According to DFT-PBEsol, Cs2AgBiIBr5 (#107) has a cell volume per atom of 36.2 Å³/atom.
At the DFT-PBEsol level, a (10-10)-oriented wurtzite BeO surface (#186) (film 4.7 angstroms in thickness) shows a calculated direct gap E_g,dir of 5.480 eV. Experiment gives bulk BeO (wurtzite, P63mc) a band gap of 10.6 eV.
At the HSE06+D3(BJ) level, the (11-20) surface of rhombohedral Al4C3 (R-3m) (6.7 Å film) shows a calculated energy gap of 2.22 eV. Experimentally, bulk Al4C3 (R-3m) has a band gap of 2.3 eV (single crystal, optical absorption).
According to DFT-PBEsol, Pd-site Zn (site 1 of 2) in Pd3Ni4Ge4Si (#42) (1/6 substitution) has a substitutional energy of 0.79 eV.
At the DFT-PBEsol level, a (001)-oriented PdAu2 surface (#139) (film 12.1 angstroms in thickness) shows a calculated energy gap of 0.00 eV.
According to r2SCAN+rVV10, a sheet of 2H-WS2 (4-layer-thick film) has an ionization potential (IP) of 5.36 eV. As measured, WS2 (R3m) has an ionisation energy of 5.74 eV (film, 1 layer).
At the GFN1-xTB (tight binding) level, GeSi3C3Sn (#156) shows a DOS near E_F (about ±0.4 eV) of 0.116 states/eV per atom.
According to DFT (LDA), In2SbBi (#99) has a DOS near E_F (about ±0.2 eV) of 0.280 states/eV per atom and a Fermi velocity averaged over the Fermi surface of 6.486 10⁵ m/s.
At the DFT-PBEsol level, a neutral Cu vacancy (next to 10 Cu and 2 Ni) in NiCu3 (Cmmm) (32-atom cell) shows an average outward relaxation of the first-neighbor shell around the defect of -0.030 Å and a maximum host-atom displacement Δr_max of 0.035 Å.
According to DFT (LDA), a (110)-oriented LaMgSi surface (#109) (film 6.1 angstroms in thickness) has an E_vac − E_F of 3.68 eV.
According to DFT-PBEsol, In-site Cd (site 1 of 2) in In2GaSb3 (#156) (1/8 substitution) has a DOS near E_F (about ±0.4 eV) of 0.153 states/eV per atom.
According to DFT (LDA), the (010) surface of ZnSnAsP (Cc) (4.1 Å film) has an ionization potential (IP) of 5.41 eV.
At the DFT-r2SCAN level, Hf2Sn6PS15 (#12) (middle dopant–dopant configuration) shows a d_min(P–P) of 5.130 Å.
At the PBEsol0 level, W-site Nb in tetragonal WO3 (#129) (25% Nb substitution) (remark: doubtful) shows a total magnetic moment per cell of 0.999 μ_B.
At the PBE0 level, P-site S (8-fold site) in Sr3P4 (#9) (1/16 substitution) (remark: doubtful: a missing or small moment may come from starting with too little spin, or none) shows a calculated max. energy gap near E_F of 0.638 eV, a calculated E_LUMO − E_HOMO of 0.000 eV, a total magnetic moment per cell of 0.000 μ_B and a largest local spin magnetic moment μ_spin of 0.000 μ_B.
At the DFT-PBEsol level, a (101)-oriented AgO surface (#131) (film 5.6 angstroms in thickness) shows a DOS near E_F (about ±0.2 eV) of 0.449 states/eV per atom.